Calculated properties

[hybrid DFT (HSE06)] rhombohedral CaBi2ZrO6 in R3: length of lattice vector a = 5.942 Å, unit cell dimension c = 15.08 Å
[DFT (r2SCAN)] orthorhombic Ga3AlAs2Sb2 in Amm2: length of lattice vector a = 4.181 Å, cell parameter along the b axis = 8.356 Å, unit cell dimension c = 11.82 Å
[DFT (r2SCAN)] tetragonal FeBi2O6 in P42/mnm, Ti dopant on a Bi site, 1 out of 8: length of lattice vector a = 4.841 Å, unit cell dimension c = 9.743 Å, average of the 6 shortest interatomic distances from the doping site = 2.010 Å, change in cell volume per atom = -2.663 %
[DFT (r2SCAN)] tetragonal Cr2B in I4/mcm, Ti dopant on a Cr site, 1 out of 16: length of lattice vector a = 5.136 Å, unit cell dimension c = 4.282 Å, average of the 15 shortest interatomic distances from the doping site = 2.561 Å, change in cell volume per atom = 1.978 %
[DFT (r2SCAN)] BaV3O8 in P21/m: length of lattice vector a = 7.423 Å, cell parameter along the b axis = 5.530 Å, unit cell dimension c = 8.233 Å; vs observed: a = 7.432, b = 5.549, c = 8.2 Å (monoclinic, powder XRD, on the paper's own axes)
[DFT (r2SCAN)] Sc5RhAg4 in P4/mmm, Ta substituting for Sc (next to 8 Ag), 1 in 20: length of lattice vector a = 3.332 Å, unit cell dimension c = 17.21 Å, average of the 8 shortest interatomic distances from the doping site = 2.833 Å, change in cell volume per atom = -0.545 %
[DFT (r2SCAN)] cubic RuPdAs in F-43m: length of lattice vector a = 5.745 Å, mass per unit volume = 9.891 g/cm³, mean nearest-neighbor separation = 2.488 Å, shortest interatomic contact = 2.488 Å
[DFT-PBEsol] α-Ti in P63/mmc: length of lattice vector a = 2.900 Å, unit cell dimension c = 4.593 Å; vs observed: a = 2.951, c = 4.683 Å (polycrystal, X-ray diffraction)
[DFT (r2SCAN)] PbZnTe2, sheet: length of lattice vector a = 4.344 Å, height difference Δz between the highest and lowest atoms = 5.176 Å
[DFT (r2SCAN)] hexagonal MnFeSi in P-62m, Al dopant on a Fe site, x_Al = 16.7%: length of lattice vector a = 6.414 Å, unit cell dimension c = 3.097 Å, average of the 4 shortest interatomic distances from the doping site = 2.485 Å, change in cell volume per atom = 1.291 %
[DFT (r2SCAN)] YZnIn2 in P4/mmm, La substituting for Y, 1 in 8: length of lattice vector a = 4.489 Å, unit cell dimension c = 4.517 Å, average of the 12 shortest interatomic distances from the doping site = 3.238 Å, change in cell volume per atom = 1.618 %
[DFT (r2SCAN)] Pd5Al6 in C2/m: length of lattice vector a = 7.436 Å, cell parameter along the b axis = 12.65 Å, unit cell dimension c = 4.260 Å
[r²SCAN+D3(BJ)] rhombohedral HfZr2S6 in R-3, Sn dopant on a Hf site, 1 out of 4: length of lattice vector a = 6.343 Å, unit cell dimension c = 17.60 Å, average of the 6 shortest interatomic distances from the doping site = 2.566 Å, change in cell volume per atom = 0.468 %
[DFT (r2SCAN)] tetragonal La2Ga2Sn in P4/mbm, Al dopant on a Ga site, 1 out of 12: length of lattice vector a = 7.498 Å, unit cell dimension c = 4.710 Å, mean dopant–nearest-neighbour distance = 2.577 Å, change in cell volume per atom = 0.234 %
[DFT (r2SCAN)] In4Ga3P6As in Imm2: length of lattice vector a = 4.051 Å, cell parameter along the b axis = 4.051 Å, unit cell dimension c = 40.41 Å
[r²SCAN+rVV10] Hf2Ta2Se2Te5S in Cm: length of lattice vector a = 13.00 Å, cell parameter along the b axis = 7.513 Å, unit cell dimension c = 9.218 Å, lattice angle β of the conventional cell = 134.3 deg
[hybrid DFT (HSE06)] orthorhombic CaPbHf2O6 in Imm2: length of lattice vector a = 5.791 Å, cell parameter along the b axis = 8.064 Å, unit cell dimension c = 5.744 Å
[DFT-PBEsol] monoclinic V2Sn3Te10 in C2/m: length of lattice vector a = 14.45 Å, cell parameter along the b axis = 3.806 Å, unit cell dimension c = 15.70 Å, mass per unit volume = 6.812 g/cm³, mean nearest-neighbor separation = 2.761 Å, lattice angle β of the conventional cell = 101.8 deg
[DFT-PBEsol] rock-salt ZrC in Fm-3m, Ir dopant on a Zr site, 1 out of 16: length of lattice vector a = 4.644 Å, average of the 6 shortest interatomic distances from the doping site = 2.306 Å, change in cell volume per atom = -1.585 %
[DFT (r2SCAN)] monoclinic Ti3VC2N2 in Cm: length of lattice vector a = 9.978 Å, cell parameter along the b axis = 2.993 Å, unit cell dimension c = 5.182 Å
[hybrid DFT (HSE06)] monoclinic Mg6S5Se in C2/m, Te dopant on a Se site, 1 out of 6: length of lattice vector a = 6.440 Å, cell parameter along the b axis = 11.15 Å, unit cell dimension c = 6.434 Å, average of the 6 shortest interatomic distances from the doping site = 2.784 Å, change in cell volume per atom = 0.884 %
[DFT (r2SCAN)] tetragonal Ag3Cu in P4/mmm: length of lattice vector a = 2.852 Å, unit cell dimension c = 15.61 Å
[HSE06+D3] orthorhombic H2HgNCl in Pmma: length of lattice vector a = 6.790 Å, cell parameter along the b axis = 4.385 Å, unit cell dimension c = 5.079 Å, mass per unit volume = 5.536 g/cm³, mean nearest-neighbor separation = 1.489 Å, average distance from Cl to its 2 nearest neighbors = 2.287 Å; vs observed: H2HgNCl (Pmm2): density = 5.7 g/cm³ (powder, direct density measurement)
[DFT (r2SCAN)] trigonal CaPdIn in P31m: length of lattice vector a = 7.572 Å, unit cell dimension c = 4.077 Å
[r²SCAN+rVV10] tetragonal Mg3Sn5O8 in P4mm, Ge dopant on a Sn site (site 1 of 4), 1 out of 10: length of lattice vector a = 5.439 Å, unit cell dimension c = 8.895 Å, average of the 4 shortest interatomic distances from the doping site = 2.089 Å, change in cell volume per atom = -0.728 %
[DFT-PBEsol] tetragonal VMn2Zn in P4/mmm (remark: doubtful): length of lattice vector a = 2.913 Å, unit cell dimension c = 5.664 Å, mass per unit volume = 7.817 g/cm³, mean nearest-neighbor separation = 2.479 Å, shortest interatomic contact = 2.458 Å
[DFT (r2SCAN)] monoclinic Ca3Au9Sn2 in C2/m: length of lattice vector a = 14.12 Å, cell parameter along the b axis = 10.56 Å, unit cell dimension c = 4.290 Å, mass per unit volume = 11.61 g/cm³, mean nearest-neighbor separation = 2.855 Å, lattice angle β of the conventional cell = 107.7 deg
[DFT (r2SCAN)] half-Heusler ScRhTe, Pt dopant on a Rh site, 1 out of 8: length of lattice vector a = 6.303 Å, average of the 8 shortest interatomic distances from the doping site = 2.772 Å, change in cell volume per atom = 1.297 %
[DFT (r2SCAN)] cubic Ag4BiSb in F-43m, Ge dopant on a Bi site, 1 out of 4: length of lattice vector a = 7.977 Å, average of the 16 shortest interatomic distances from the doping site = 3.254 Å, change in cell volume per atom = -0.453 %
[DFT (r2SCAN)] rhombohedral PdCuF6 in R-3, Ni dopant on a Cu site, 1 out of 4: length of lattice vector a = 4.932 Å, unit cell dimension c = 13.54 Å, average of the 6 shortest interatomic distances from the doping site = 1.964 Å, change in cell volume per atom = -0.863 %
[DFT (r2SCAN)] CuPt-ordered Ga2PAs: length of lattice vector a = 3.931 Å, unit cell dimension c = 19.26 Å
[DFT (r2SCAN)] cubic V6AlSn in Pm-3: length of lattice vector a = 4.861 Å